Computed values

ScGaBi$_2$O$_6$ in R3 (+0.8% uniaxial strain along [11-20]) was studied in DFT-LDA, where its computed smallest direct gap equals 2.969 eV. TlGaTe$_2$ in I4/mcm was studied in GGA-PBEsol, where its formation energy equals -0.33 eV per atom. Within LAK, FePtNi$_2$ in Pmma (+3% biaxial strain in the (100) plane) is found to have a computed band gap of 0.00 eV. Within PET-OMAD-S (machine-learned potential), Cu$_2$AlGaS$_4$ in I$\bar{4}$ (-3% biaxial strain in the (001) plane) is found to have a volume of 17.7 Å³ per atom. Li$_2$NbSe$_2$ in P$\bar{4}$m2 (+2.4% biaxial strain in the (001) plane) was studied in rSCAN, where its volume equals 21.0 Å³ per atom. Mn4SeTe3 in P4mm was studied in LAK (remark: not the ground state), where its density of states within about 0.2 eV of the Fermi level equals 0.936 states/eV per atom, its spin polarisation near the Fermi level equals -38.25 % and its largest spin moment on one atom equals 2.827 μB. Within GGA-PBEsol, RhCd$_2$ in P4/mmm is found to have a lattice constant a of 4.517 Å, a lattice constant c of 2.999 Å, a density of 8.897 g/cm³, a mean distance to the nearest neighbour of 2.711 Å, a shortest distance from Cd to its first shell of neighbours of 2.711 Å and a longest distance from Cd to its first shell of neighbours of 3.194 Å. Within r²SCAN, CrMnTe2 in Pmma (started as Pmma) (remark: doubtful: it relaxed to a cell whose proportions differ from the given one's by over 8%) is found to have a magnetic moment of 2.22 μB per atom. Within CHGNet 0.3.0 (machine-learned potential), rocksalt ZnS is found to have a volume of 16.7 Å³ per atom. Measurements on ZnS (4-layer polytype, P63mc) find a volume of 19.81 Å³/atom (diffraction). Within vdW-DF, ZnSiSb$_2$ in P4/mmm is found to have a computed band gap of 0.00 eV. AlN was studied in DFT-LDA, where its elastic Debye temperature equals 926.7 K. Measurements on AlN (P63mc) find a Debye temperature of 1150 K (298 K). Within PBE+D3(BJ), MoReS$_4$ in P$\bar{6}$m2 (at 2 GPa) is found to have a volume of 16.4 Å³ per atom. CoFe in Cmmm (+1.5% uniaxial strain along [001]) was studied in GGA-PBEsol, where its longest distance from Fe to its first shell of neighbours equals 2.437 Å and its mean transverse strain equals -0.438 %. Within GGA-PBEsol, LiFeAs in P4/nmm (+1.5% uniaxial strain along [001]) is found to have a lattice constant a of 3.733 Å, a lattice constant c of 6.187 Å, a density of 5.304 g/cm³, a mean distance to the nearest neighbour of 2.458 Å, a shortest distance from As to its first shell of neighbours of 2.323 Å and a longest distance from As to its first shell of neighbours of 2.323 Å. In experiments on unstrained LiFeAs (tetragonal, P4/nmm), a = 3.791, c = 6.364 Å (215 K). PtZn2 in Fm-3m was studied in PBE+SOC, where its density of states within about 0.2 eV of the Fermi level equals 0.306 states/eV per atom and its mean Fermi velocity equals 9.795 10⁵ m/s. Sc$_4$YN$_5$ in R$\bar{3}$m was studied in r²SCAN, where its computed smallest direct gap equals 1.183 eV. Within GGA-PBE, Ga$_4$P$_3$As in Amm2 (at 1.5 GPa) is found to have a longest distance from As to its first shell of neighbours of 2.439 Å and a change in volume of -1.956 %. Within revTPSS, Cd$_4$Zn$_2$S$_3$Se$_3$ in P3m1 is found to have a computed band gap of 0.92 eV. Hf$_3$ZrO$_8$ in Pmm2 (+1.6% biaxial strain in the (001) plane) was studied in GGA-PBE, where its lattice constant a equals 3.655 Å, its lattice constant b equals 7.308 Å, its lattice constant c equals 5.210 Å, its density equals 9.003 g/cm³, its mean distance to the nearest neighbour equals 2.081 Å and its shortest distance from Zr to its first shell of neighbours equals 2.092 Å. Within MACE-MPA-0 (machine-learned potential), HgInS$_2$ in P6$_3$/mmc is found to have a formation energy of -0.26 eV per atom. Within DFT-LDA, orthorhombic CrVO$_4$ (remark: doubtful: it includes the strain energy of another functional's geometry) is found to have an energy relative to the Cmmm structure of 54.49 meV/atom. WMoN$_2$ in P3m1 was studied in revPBE (remark: doubtful: it includes the strain energy of another functional's geometry), where its formation energy equals -0.36 eV per atom. Within GGA-PBEsol, Co$_2$Cu in P$\bar{3}$m1 (+1% biaxial strain in the (0001) plane) is found to have a magnetic moment of 1.06 μB per atom. spinel CdAl$_2$S$_4$ was studied in DFT-LDA, where its volume equals 18.9 Å³ per atom. When CdAl2S4 (I-4) is measured, the volume is 22.82 Å³/atom (diffraction).